Computed values

1. Ti3NbCN3 (space group Cm), (010) surface, 4.5 Å film: DFT (PBEsol) surface energy γ 3.21 J m-2
2. cubic potassium borohydride (space group F-43m, No. 216), (110) surface, t_film = 11.9 Å: DFT (PBE) surface energy γ 0.21 J m-2
3. Ag (space group Fm-3m), (001) surface, 6.2 Å film: DFT (PBE) vacuum work function 4.25 eV; vs experiment: work function = 4.64 eV (fcc, single crystal, (001) face)
4. AlVSe2Te2 (space group Pm): DFT (LDA) magnetization M 0.14 μB per atom
5. FeSi-type ruthenium monosilicide, Ga(Si) center, 1/16 substitution: DFT (r2SCAN) energy of substitution 0.69 eV
6. lithium osmate (LiOsO3) (space group R-3c, No. 167), (11-20) surface, t_film = 5.1 Å: r2SCAN+rVV10 vacuum work function 5.12 eV
7. Nb2SnS (space group Imm2), (010) surface, 7.1 Å film: DFT (PBEsol) calculated band gap 0.00 eV
8. AlBNSb (space group P3m1), (11-20) surface, 6.8 Å film: vdW-DF-cx ionization energy 4.50 eV
9. tin diselenide (SnSe2) (space group Fd-3m, No. 227): DFT (PBE) density 5.431 g/cm³, average nearest-neighbor distance ⟨dNN⟩ 2.752 angstrom, length of lattice vector a 11.06 angstrom, Se–neighbour distance averaged over the 3 closest atoms 2.752 angstrom; vs experiment: SnSe2 (trigonal, P-3m1): density = 6.01 g/cm³
10. magnesium cadmium zinc telluride (MgCdZn2Te4) (space group Cm, No. 8): GLLB-SC me* 0.12 m_e
11. wurtzite gallium nitride (space group P63mc, No. 186), V(N)^0 center, 36-site supercell, μ_N at the N-rich limit: DFT (r2SCAN) (remark: doubtful: it includes the strain energy of another functional's geometry) energy of formation 4.43 eV
12. CoPd2Ni3 (space group Amm2), (010) surface, 5.6 Å film: DFT (PBE) DOS near EF (about ±0.2 eV) 1.490 states/eV per atom, electron spin polarization in an energy window around EF -78.75 %, maximum atom-resolved spin moment 2.038 μB
13. intermetallic LiPd (space group P-6m2, No. 187): DFT (PBEsol) atomic volume 13.5 Å³/atom; vs experiment: volume = 13.70 Å³/atom (diffraction)
14. Hf2CN (space group P4/mmm, No. 123): optB88-vdW atomic volume 12.2 Å³/atom
15. manganese phosphorus trisulfide (MnPS3) (space group C2/m, No. 12), two-dimensional (2D) nanosheet, number of layers: 1: rVV10 (remark: not the ground state) electron affinity 5.33 eV
16. Ba2Sr2HfZr3O12 (space group P4mm, No. 99): MACE-MPA-0+D3(BJ) (machine-learned potential) highest zone-center phonon frequency of the computed cell 810.0 cm⁻¹
17. Li4Zn2SiGeO8 (space group Pm, No. 6): rigid-ion Morse (force field) highest zone-center phonon frequency of the computed cell 872.3 cm⁻¹
18. Nb2AsP (space group Pmm2, No. 25), (100) surface, t_film = 15.2 Å: DFT (PBEsol) vacuum work function 4.65 eV
19. HfPtSi (space group F-43m), (110) surface, 8.6 Å film: DFT (PBE) ionization energy 4.11 eV
20. MgH2O2, Cd substituting for Mg in a sheet, 1 in 7: WC calculated widest DOS gap near the Fermi level EF 3.018 eV, calculated highest occupied to lowest unoccupied eigenvalue gap 3.018 eV
21. MnNiP (space group Pnma), (010) surface, 6.9 Å film: DFT (PBE) average nearest-neighbor distance ⟨dNN⟩ 2.262 angstrom, film thickness (nucleus to nucleus) 5.427 angstrom, shortest interatomic contact 2.185 angstrom
22. intermetallic CuAl3 (space group R-3m, No. 166): DFT (PBEsol) length of lattice vector a 2.794 angstrom, c 26.27 angstrom, density 4.054 g/cm³, average nearest-neighbor distance ⟨dNN⟩ 2.635 angstrom, shortest interatomic contact 2.582 angstrom
23. β-Ga2O3 (space group C2/m), (100) surface, 11.9 Å film: HSE06@PBE electron affinity 4.37 eV; vs experiment: electron affinity = 4 eV (single crystal, (100) face, photoemission spectroscopy)
24. Al2CS (space group R3m, No. 160), N(C) center, biaxially strained by -3.6% in the ordered crystal's own (0001) plane, 1 out of 7: DFT (PBE) energy of substitution -1.85 eV